First-principles data

With vdW-DF2, we obtain for wurtzite BeO [P63mc] a speed of sound for longitudinal waves of 12.0 km s⁻¹, a transverse sound velocity of 7.44 km s⁻¹ and a T$_{Debye}$ of 1263 K. Experimentally, it has a longitudinal speed of sound of 12.16 km/s (298 K), a transverse speed of sound of 7.411 km/s (wurtzite, 298 K, Hill average from single-crystal constants, ultrasonic pulse) and a Debye temperature of 1260 K (hexagonal).

With revPBE, we obtain for face-centered cubic Au a speed of sound for longitudinal waves of 2.89 km s⁻¹, a transverse sound velocity of 0.968 km s⁻¹ and a T$_{Debye}$ of 123 K. In experiments on it, the longitudinal speed of sound is 3280 m/s (fcc, 293 K), the transverse speed of sound is 1.2 km/s (polycrystal, 295 K) and the Debye temperature is 165 K (compiled low-temperature limit).

Calculations on B2 TlBr with BEEF-vdW yield a speed of sound for longitudinal waves of 1.95 km s⁻¹, a transverse sound velocity of 1.04 km s⁻¹ and a T$_{Debye}$ of 104 K. In the lab, it shows a longitudinal speed of sound of 2.139 km/s (CsCl type, single crystal, 300 K, Hill average of single-crystal constants, ultrasonic pulse), a transverse speed of sound of 1.096 km/s (CsCl type, single crystal, 298 K, Hill average of single-crystal constants, ultrasonic pulse) and a Debye temperature of 114 K (from elastic constants).

Calculations on β-FeSe [P4/nmm] with vdW-DF-cx yield a speed of sound for longitudinal waves of 3.40 km s⁻¹, a transverse sound velocity of 2.05 km s⁻¹ and a T$_{Debye}$ of 240 K. As measured, FeSe (P4/nmm) has a Debye temperature of 223 K (in the orthorhombic phase below about 90 K, from the low-temperature heat capacity, on a single crystal).